Calculated properties

- SnCdSSe [R3m]: PBE atomic volume 24.5 Å^3/atom
- α-cristobalite SiO<sub>2</sub>, -1% (100) biaxial strain: PW91 atomic volume 13.3 Å^3/atom; vs observed: unstrained SiO2 (P41212): volume 14.27 Å³/atom (diffraction)
- Na2SrSnO4 [P-6m2]: PET-MAD-S 1.6+D3(BJ) (machine-learned potential) atomic volume 15.6 Å^3/atom
- ordered MnZr<sub>0.5</sub>Ti<sub>0.5</sub>O<sub>3</sub> [R3], (0001)-plane biaxial strain: +3.6%, cell clamped out of plane: LDA+U (remark: not the ground state) total magnetic moment per atom 1.00 μB per atom
- Sb<sub>2</sub>S<sub>3</sub> [R-3m], +1.5% (0001) biaxial strain: LDA min. optical phonon freq. at Γ (imag. as negative) 62.24 cm⁻¹
- D022 MoAl<sub>3</sub>: EAM (force field) (remark: doubtful: it relaxed to a cell whose proportions differ from the given one's by over 8%; without LO-TO splitting) ω<sub>max</sub>(Γ) 268 cm⁻¹
- NbMo [Cmmm]: LAK atomic volume 17.6 Å^3/atom
- TaNbC2 [Pm]: PET-OMAD-S (machine-learned potential) K<sub>0</sub> 266 GPa
- RuNiGeSi [Pm]: MACE-MPA-0 (machine-learned potential) G<sub>Hill</sub> 82.10 GPa, E<sub>VRH</sub> 210.4 GPa
- MgTiGeO<sub>5</sub> [Amm2], +4.5% (100) biaxial strain: PET-OMat-S (machine-learned potential) ΔE vs. the undeformed cell 42.39 meV atom⁻¹, mean biaxial stress (tension positive) 12.23 GPa
- LaScO<sub>3</sub> [C2/m], -0.5% (100) biaxial strain: MACE-MPA-0 (machine-learned potential) atomic volume 16.5 Å^3/atom; vs observed: unstrained LaScO3 (Pnma): volume 13.31 Å³/atom (diffraction)
- YSc3GaN5 [Cm], on the lattice of YSc3InN5: PBEsol electron band mass 0.30 m_0
- Zn2SnGeO6 [R3], +1.6% biaxial strain in the (0001) plane: PBEsol a 5.243 Å, unit cell dimension c 13.39 Å, density 6.533 g cm⁻³, mean nearest-neighbour distance 1.958 Å, shortest Zn nearest-neighbour distance 1.997 Å, distance from Zn to its farthest first-shell neighbor 2.018 Å
- perovskite YCrO<sub>3</sub>, -1.5% (001) biaxial strain: WC (remark: not the ground state) total magnetic moment per atom 0.60 μB per atom
- ordered SrZr<sub>0.5</sub>Ti<sub>0.5</sub>O<sub>3</sub> [P4/mmm]: rigid-ion Morse (force field) atomic volume 13.2 Å^3/atom
- WPtS<sub>4</sub> [P2/m]: PBE+D3(BJ) density 7.677 g cm⁻³, mean nearest-neighbour distance 2.402 Å, a 5.198 Å, b-axis lattice constant 3.392 Å, unit cell dimension c 6.224 Å, lattice angle β of the conventional cell 91.69 °
- Sr₂HfRuO₆ [I4/m]: vdW-DF density of electronic states g(E) within roughly 0.2 eV on either side of the Fermi level 0.323 states/eV per atom, spin polarization ratio near the Fermi energy -99.40 %, highest spin magnetic moment among all atomic sites 1.345 μ_B
- brannerite-type MnV<sub>2</sub>O<sub>6</sub>, -3% (010) biaxial strain: PBEsol highest spin magnetic moment among all atomic sites 4.047 μ_B, ΔE vs. the undeformed cell 11.15 meV atom⁻¹, mean biaxial stress (tension positive) -5.701 GPa
- Ba<sub>3</sub>Fe<sub>2</sub>O<sub>6</sub> [I4/mmm]: rigid-ion Morse (force field) atomic volume 15.6 Å^3/atom
- ordered Sn<sub>0.5</sub>Si<sub>0.5</sub>O<sub>2</sub> [C2], +1% strain applied along the [010] axis: PBE directionally averaged hole effective mass (harmonic mean) 1.988 m_0, ΔE vs. the undeformed cell 0.161 meV atom⁻¹, stress along the uniaxial loading direction (positive for tension) 0.492 GPa
- PbSb2O6-type CaSb<sub>2</sub>O<sub>6</sub>: PBE atomic volume 14.4 Å^3/atom; vs observed: volume 13.27 Å³/atom (294 K, diffraction)
- Li2HSeCl [Imma]: PBE calculated VBM–CBM gap 3.40 eV
- ordered Sc<sub>0.25</sub>Al<sub>0.25</sub>Ga<sub>0.5</sub>N [Pm]: r²SCAN+D3(BJ) (remark: doubtful: it includes the strain energy of another functional's geometry) formation enthalpy -1.19 eV/atom
- Ni<sub>2</sub>AgAl<sub>2</sub> [R-3m]: PET-OMat-S (machine-learned potential) formation enthalpy -0.12 eV/atom